Simulation summary

formula	symmetry	case	theory	remark	result	experimental value
Mn2Al2PbSi	P4mm	ferromagnetic (110) planes stacked antiferromagnetically	LDA	-	density 7.160 g/cm³; mean distance to the nearest neighbour 2.473 Å	-
CSi5	P-3m1	-	PBEsol	-	density 2.563 g/cm³; mean distance to the nearest neighbour 2.120 Å; lattice constant a 3.552 Å; lattice constant c 18.08 Å; mean distance from the C site to its 4 nearest neighbours 2.064 Å	-
RbLiTa2O6	R3m	-	PBE	-	density 6.931 g/cm³; mean distance to the nearest neighbour 2.027 Å; lattice constant a 5.672 Å; lattice constant c 14.20 Å; mean distance from the Rb site to its 12 nearest neighbours 2.860 Å	-
TmCd	Pm-3m	-	PBE	-	density 8.633 g/cm³; mean distance to the nearest neighbour 3.276 Å; lattice constant a 3.782 Å; mean distance from the Cd site to its 8 nearest neighbours 3.276 Å	a = 3.663 Å (CsCl type, 298 K)
zirconium(IV) sulfide	P2_1/c	-	PBEsol	-	density 4.329 g/cm³; mean distance to the nearest neighbour 2.521 Å; lattice constant a 6.042 Å; lattice constant b 6.346 Å; lattice constant c 6.299 Å; β of the conventional cell 99.28 °	ZrS2 (hexagonal, P-3m1): density 3.87 g/cm³
Cu3Au-type Pt3Zn	-	-	PBEsol	-	density 18.56 g/cm³; mean distance to the nearest neighbour 2.740 Å; lattice constant a 3.875 Å; mean distance from the Zn site to its 12 nearest neighbours 2.740 Å	a = 3.893 Å (AuCu3 I type (L1_2))
α-germanium monosulfide	-	-	rev-vdW-DF2	-	density 4.155 g/cm³; mean distance to the nearest neighbour 2.458 Å; lattice constant a 10.60 Å; lattice constant b 3.685 Å; lattice constant c 4.284 Å; shortest distance from Ge to another atom 2.458 Å	density 4.24 g/cm³ (orthorhombic, single crystal, calculated from X-ray cell), a = 10.481, b = 3.646, c = 4.299 Å (diffraction, on the paper's own axes)
Al4Se3S	P3m1	-	PBE+D3(BJ)	-	density 3.314 g/cm³; mean distance to the nearest neighbour 2.416 Å; lattice constant a 3.682 Å; lattice constant c 16.09 Å; mean distance from the Al site to its 4 nearest neighbours 2.453 Å	-
magnesium gallate	I4/mmm	-	r2SCAN	-	density 5.170 g/cm³; mean distance to the nearest neighbour 1.806 Å; lattice constant a 3.792 Å; lattice constant c 10.18 Å; mean distance from the Ga site to its 9 nearest neighbours 2.447 Å	MgGa2O4 (spinel, Fd-3m): density 5.298 g/cm³ (X-ray density)
Ga6P5As	C222	-	PBEsol	-	density 4.380 g/cm³; mean distance to the nearest neighbour 2.361 Å; lattice constant a 5.472 Å; lattice constant b 16.41 Å; lattice constant c 5.473 Å; mean distance from the Ga site to its 4 nearest neighbours 2.369 Å	-
Na2Mn3TaO8	R-3m	-	PBEsol	not the ground state	density 5.207 g/cm³; mean distance to the nearest neighbour 2.013 Å; lattice constant a 6.160 Å; lattice constant c 15.13 Å; mean distance from the Ta site to its 6 nearest neighbours 1.998 Å	-
RhNi2AgAl4	P4/mmm	-	LDA	-	density 7.052 g/cm³; mean distance to the nearest neighbour 2.537 Å; lattice constant a 4.151 Å; lattice constant c 5.959 Å; mean distance from the Rh site to its 8 nearest neighbours 2.518 Å	-
ZrVSi2	Pmmm	-	PBE	-	density 5.288 g/cm³; mean distance to the nearest neighbour 2.654 Å; lattice constant a 3.636 Å; lattice constant b 3.868 Å; lattice constant c 4.429 Å; mean distance from the Zr site to its 12 nearest neighbours 2.820 Å	-
ScAl3O6	R3	-	PBEsol	-	density 3.986 g/cm³; mean distance to the nearest neighbour 1.888 Å; lattice constant a 4.920 Å; lattice constant c 13.23 Å; mean distance from the Sc site to its 6 nearest neighbours 2.103 Å	-
SnZnS2	R3m	-	rev-vdW-DF2	-	density 4.159 g/cm³; mean distance to the nearest neighbour 2.438 Å; lattice constant a 3.838 Å; mean distance from the S site to its 3 nearest neighbours 2.438 Å	-
yttrium orthoaluminate	I4/mcm	-	PBEsol	-	density 5.449 g/cm³; mean distance to the nearest neighbour 1.961 Å; lattice constant a 5.188 Å; lattice constant c 7.421 Å; mean distance from the Y site to its 12 nearest neighbours 2.617 Å	YAlO3 (Pnma): density 5.37 g/cm³ (298 K, Ce-activated)
ordered In0.75Ga0.25S	Cmmm	-	PBEsol	-	density 5.337 g/cm³; mean distance to the nearest neighbour 2.734 Å; lattice constant a 7.815 Å; lattice constant b 11.06 Å; lattice constant c 3.906 Å; mean distance from the S site to its 6 nearest neighbours 2.764 Å	-
CoCu3	R-3m	-	PBE	-	density 8.905 g/cm³; mean distance to the nearest neighbour 2.529 Å; lattice constant a 2.529 Å; lattice constant c 25.21 Å; mean distance from the Co site to its 12 nearest neighbours 2.538 Å	-
Ga2Te3	Cc	-	PBE	-	density 5.295 g/cm³; mean distance to the nearest neighbour 2.636 Å; lattice constant a 7.345 Å; lattice constant b 12.88 Å; lattice constant c 7.317 Å; β of the conventional cell 108.8 °	Ga2Te3 (zinc blende, F-43m): density 5.57 g/cm³
Sc2SeTe2	R-3m	-	PBE+D3(BJ)	-	density 5.437 g/cm³; mean distance to the nearest neighbour 2.816 Å; lattice constant a 3.930 Å; lattice constant c 29.05 Å; mean distance from the Sc site to its 6 nearest neighbours 2.816 Å	-
layered LCO	R-3m	-	PBE	-	density 4.956 g/cm³; mean distance to the nearest neighbour 1.977 Å; lattice constant a 2.848 Å; lattice constant c 14.01 Å; mean distance from the Co site to its 6 nearest neighbours 1.933 Å	density 5.05 g/cm³ (layered rhombohedral), a = 2.81, c = 14.072 Å (powder, annealed at 900 C with 0.3 wt% MgCO3, Mg near surface, XRD)
SmNiFeGa2	I-4m2	-	PBEsol	not the ground state	density 8.122 g/cm³; mean distance to the nearest neighbour 2.518 Å; lattice constant a 3.973 Å; lattice constant c 10.47 Å; mean distance from the Ga site to its 4 nearest neighbours 2.371 Å	-
eta-Cu2In	P6_3/mmc	-	PBE	-	density 8.606 g/cm³; mean distance to the nearest neighbour 2.620 Å; lattice constant a 4.471 Å; lattice constant c 5.393 Å; mean distance from the Cu site to its first shell of neighbours 2.838 Å	a = 4.294, c = 5.233 Å (powder X-ray diffraction)
KCrBi2O7	C2	-	PBEsol	-	density 5.348 g/cm³; mean distance to the nearest neighbour 1.987 Å; lattice constant a 9.087 Å; lattice constant b 7.638 Å; lattice constant c 6.111 Å; β of the conventional cell 114.6 °	-
Mg3ZnO4	C2/c	-	PBE	-	density 4.314 g/cm³; mean distance to the nearest neighbour 2.123 Å; lattice constant a 10.45 Å; lattice constant b 6.039 Å; lattice constant c 5.234 Å; β of the conventional cell 109.5 °	-
In2GaAlO4	P-3m1	-	PBEsol	-	density 6.653 g/cm³; mean distance to the nearest neighbour 2.038 Å; lattice constant a 2.945 Å; lattice constant c 12.97 Å; mean distance from the In site to its 2 nearest neighbours 2.251 Å	-
B2 LuIr	Pm-3m	+1% biaxial strain in the (001) plane	r2SCAN	-	density 16.14 g/cm³; mean distance to the nearest neighbour 2.906 Å; shortest distance from Ir to its first shell of neighbours 2.906 Å; longest distance from Ir to its first shell of neighbours 2.906 Å; strain normal to the (001) plane -0.800 %	-
CrRh3	Pm-3m	-	PBE	-	density 10.94 g/cm³; mean distance to the nearest neighbour 2.685 Å; lattice constant a 3.797 Å; mean distance from the Rh site to its 12 nearest neighbours 2.685 Å	-
Cu3Au3InSn	Pmm2	-	PBEsol	-	density 12.25 g/cm³; mean distance to the nearest neighbour 2.594 Å; lattice constant a 2.958 Å; lattice constant b 7.982 Å; lattice constant c 5.827 Å; mean distance from the Cu site to its first shell of neighbours 2.673 Å	-
AgLiMnS2	I-4m2	-	PBEsol	not the ground state	density 4.596 g/cm³; mean distance to the nearest neighbour 2.498 Å; lattice constant a 3.822 Å; lattice constant c 11.57 Å; mean distance from the Mn site to its 8 nearest neighbours 2.524 Å	-
rock salt zirconium mononitride	-	-	PBEsol	-	density 7.397 g/cm³; lattice constant a 4.555 Å	density 7.09 g/cm³ (fcc), a = 4.578 Å (fcc)
CaTlBi	F-43m	-	PBEsol	-	density 7.458 g/cm³; mean distance to the nearest neighbour 3.201 Å; lattice constant a 7.392 Å; mean distance from the Tl site to its 8 nearest neighbours 3.201 Å	-